{"compound": "NaSmSe₂", "space_group": "R3̄m, No. 166", "method": "r2SCAN+rVV10 shifted to the HSE06 gap", "remark": "4f levels left out", "computed onset above band gap [eV]": 0.90, "onset of direct absorption at 10 per μm [eV]": 3.48, "direct absorption at 589 nm [per μm]": 0.00, "efficiency of an ideal solar cell 0.5 μm thick by direct absorption [%]": 1.0}
{"compound": "Na₃ZrV₂S₆", "space_group": "C2/m, No. 12", "method": "r²SCAN", "hole mass (along b) [m_e]": 3.2, "hole mass (at 8° from the normal to the bc plane) [m_e]": 3.9, "hole mass (at 8° from c) [m_e]": 6.4}
{"compound": "Sr2TiPd3Sb4", "space_group": "P-4m2", "method": "r²SCAN", "electrons per atom (filled shells, Ti 3d)": 2.9, "band centre from the Fermi level (filled shells, Ti 3d) [eV]": -1.58, "electrons per atom (filled shells, Pd 4d)": 9.4, "band centre from the Fermi level (filled shells, Pd 4d) [eV]": -3.25, "electrons per atom (filled shells, Sb 5s)": 1.7, "band centre from the Fermi level (filled shells, Sb 5s) [eV]": -9.77}
{"compound": "CsRbBeBr4", "space_group": "P21/m", "method": "r2SCAN+rVV10", "computed band gap [eV]": 5.28}
{"compound": "PbS", "space_group": "I4/mmm", "method": "r2SCAN shifted to the HSE06 gap + spin-orbit coupling", "refractive index at long wavelengths": 3.37, "electronic permittivity": 11.4, "refractive index at 589 nm": 4.10, "birefringence at long wavelengths": 0.635, "birefringence at 589 nm": 1.060, "onset of direct absorption at 1 per μm [eV]": 1.63, "measured": "PbS (Fm-3m): refractive index = 4.2, electronic permittivity = 17.2"}
{"compound": "Pt₆Zn₅Al", "space_group": "Immm, No. 71", "method": "r²SCAN", "volume [Å³ per atom]": 14.2}
{"compound": "stannous sulfide", "space_group": "P1̄, No. 2", "system": "Sn-119 Moessbauer spectrometry", "method": "r2SCAN+rVV10", "mean isomer shift against CaSnO3 or SnO2 [mm/s]": 3.33}
{"compound": "Nb₃MoMn₈", "space_group": "P1, No. 1", "method": "r²SCAN", "electrons per atom (filled shells, Nb 4d)": 4.4, "band centre from the Fermi level (filled shells, Nb 4d) [eV]": -1.99, "electrons per atom (filled shells, Mo 4d)": 5.4, "band centre from the Fermi level (filled shells, Mo 4d) [eV]": -1.94, "electrons per atom (filled shells, Mn 3d)": 5.7, "band centre from the Fermi level (filled shells, Mn 3d) [eV]": -2.79}